compound & symmetry & case & functional & remark & result & lab value \\
\hline
dizirconium silicide & I4/mcm & - & DFT (PBEsol) & - & unit cell dimension a 6.555 angstrom; lattice constant c 5.265 angstrom; density 6.183 g/cm3; average nearest-neighbor distance 2.744 angstrom & a = 6.612 Å (tetragonal), density = 6 g/cm³ (C16) \\
NiAs-type palladium monotelluride & - & -2.4% uniaxial strain along [0001] & optB88-vdW & - & near-Fermi-level density of states (DOS, window half-width ≈ 0.2 eV) 0.540 states/eV per atom; average electron speed at the Fermi level 5.581 10⁵ m/s; energy difference ΔE with respect to the unstrained lattice 3.725 meV per atom; uniaxial normal stress (compression negative) -2.220 GPa & - \\
rock-salt YAs & Fm-3m & - & PET-MAD-S 1.6 (machine-learned potential) & without LO-TO splitting & highest phonon wavenumber at q = 0 (without LO–TO splitting) 180 1/cm & - \\
HfTi2CN2 & I4/mmm & - & DFT (PBEsol) & - & electron-phonon resistivity at 300 K 25.1 μΩ·cm & - \\
ZrC2 & P6/mmm & - & SCAN & doubtful: it includes the strain energy of another functional's geometry & heat of formation 0.69 eV atom⁻¹ & - \\
Cr3Si-type Ta3Si & - & - & PW91 & - & near-Fermi-level density of states (DOS, window half-width ≈ 0.2 eV) 1.052 states/eV per atom & - \\
T2-Al2MgC2 & - & -1.6% biaxial strain in the (11-20) plane & PBE+D3(BJ) & - & cell volume per atom 11.0 Å3/atom & unstrained Al2MgC2 (P-3m1): volume = 11.49 Å³/atom (298 K, diffraction) \\
ZB indium(III) phosphide & - & -0.75% biaxial strain in the (001) plane & DFT (PBEsol) & - & energy difference ΔE with respect to the unstrained lattice 0.820 meV per atom; ⟨σ∥⟩ (tension positive) -0.680 GPa & - \\
PtAg & P-3m1 & - & DFT (PBEsol) & without LO-TO splitting & highest phonon wavenumber at q = 0 (without LO–TO splitting) 186 1/cm & - \\
Al2NP & R3m & - & DFT (PBE) & without LO-TO splitting & highest phonon wavenumber at q = 0 (without LO–TO splitting) 629 1/cm & - \\
Zn2SrAs2 & P-3m1 & - & DFT (PBEsol) & - & stiffness matrix element C33 108.0 GPa; stiffness matrix element C44 22.61 GPa; ν (Hill average) 0.271; polycrystalline P-wave velocity 4.338 km s⁻¹; vt (polycrystal) 2.433 km s⁻¹; θD^el 288.2 K & - \\
MAX-phase Ti2CGe & - & at 9 GPa & r2SCAN meta-GGA & - & cell volume per atom 12.7 Å3/atom & - \\
TiAgRhRu & F-43m & - & MACE-MPA-0 (machine-learned potential) & - & lowest optical phonon frequency at Γ (imaginary shown as negative) 126.4 1/cm & - \\
cubic niobium(IV) carbide & - & at 6 GPa & DFT (PBE) & - & near-Fermi-level density of states (DOS, window half-width ≈ 0.2 eV) 0.354 states/eV per atom; average electron speed at the Fermi level 8.302 10⁵ m/s; orientationally averaged unscreened plasma frequency 7.682 eV; orientation-averaged ρλ product 6.984 10⁻¹⁶ Ω m² & - \\
TiHf2CN2 & P-3m1 & on the lattice of Hf2ZrCN2 & RPBE & - & near-Fermi-level density of states (DOS, window half-width ≈ 0.2 eV) 0.363 states/eV per atom & - \\
GaSrSiH & P3m1 & - & DFT (PBEsol) & - & bulk modulus 56 GPa & - \\
mercury(II) fluoride & Fm-3m & - & HSEsol & - & computed energy gap 2.74 eV & - \\
α-germanium monotelluride & R3m & -1% biaxial strain in the (0001) plane & HSE06 hybrid DFT & - & computed energy gap 0.53 eV & unstrained GeTe (R3m): optical gap = 0.5 eV \\
Zn2TeSe & P-4m2 & - & DFT (PBE) & - & computed energy gap 0.85 eV & ZnSe0.5Te0.5 (alloy, F-43m): band gap = 2.12 eV \\
HgCd2S3 & P3m1 & - & Stillinger-Weber (force field) & - & cell volume per atom 24.9 Å3/atom & - \\
rock-salt CsF & Fm-3m & at 2 GPa & DFT (PBEsol) & - & unit cell dimension a 5.830 angstrom; density 5.092 g/cm3; average nearest-neighbor distance 2.915 angstrom; shortest F nearest-neighbour distance 2.915 angstrom; longest F bond length in the first coordination shell 2.915 angstrom; volume change -6.279 % & CsF (Fm-3m) at ambient pressure: a = 6.008 Å, density = 4.6 g/cm³ \\
InNaS2 & R-3m & - & DFT-LDA & - & cell volume per atom 19.9 Å3/atom & volume = 20.76 Å³/atom (diffraction) \\
alpha-copper(I) gallium oxide & - & -1% biaxial strain in the (0001) plane & HSE06 hybrid DFT & - & computed energy gap 2.47 eV & unstrained CuGaO2 (R-3m): band gap = 2.55 eV (powder, optical absorption) \\
GaAlN2 & P3m1 & - & HSE06@PBE & - & computed energy gap 4.22 eV & - \\
BV2 & P-3m1 & - & DFT (PBEsol) & - & cell volume per atom 11.1 Å3/atom & - \\
ZnCdS2 & P-4m2 & -1.2% biaxial strain in the (001) plane & PET-OMAD-S+D3(BJ) (machine-learned potential) & - & cell volume per atom 21.0 Å3/atom & - \\
InFe2V & Fm-3m & - & PET-OMAD-S (machine-learned potential) & - & cell volume per atom 12.8 Å3/atom & - \\
B20 AlPt & - & - & DFT (PBEsol) & - & ν (Hill average) 0.323; polycrystalline P-wave velocity 4.950 km s⁻¹; vt (polycrystal) 2.533 km s⁻¹; θD^el 347.1 K & - \\
gamma-molybdenum monocarbide & - & at 20 GPa & DFT (PBEsol) & - & volume change -4.747 % & - \\
zinc-blende gallium(III) arsenide & F-43m & - & DFT (PBEsol) & - & stiffness matrix element C44 54.72 GPa; ν (Hill average) 0.245; HV (empirical estimate) 6.485 GPa; polycrystalline P-wave velocity 4.904 km s⁻¹; vt (polycrystal) 2.850 km s⁻¹; θD^el 332.4 K & C44 = 59.4 GPa (at room temperature, on a single crystal), Poisson's ratio = 0.24, microindentation hardness = 720 kgf/mm², longitudinal speed of sound = 5.12 km/s, transverse speed of sound = 3.35 km/s (single crystal, 300 K, piezoelectrically active shear mode), Debye temperature = 346 K (zincblende, from elastic constants) \\
Sb3AlP4 & P-4m2 & on the lattice of In3AlP4 & DFT (PBEsol) & - & near-Fermi-level density of states (DOS, window half-width ≈ 0.2 eV) 0.440 states/eV per atom & - \\
elemental silver & Im-3m & - & SCC-DFTB (tight binding) & - & near-Fermi-level density of states (DOS, window half-width ≈ 0.2 eV) 0.350 states/eV per atom; average electron speed at the Fermi level 11.50 10⁵ m/s; energy relative to fcc 13.11 meV per atom & - \\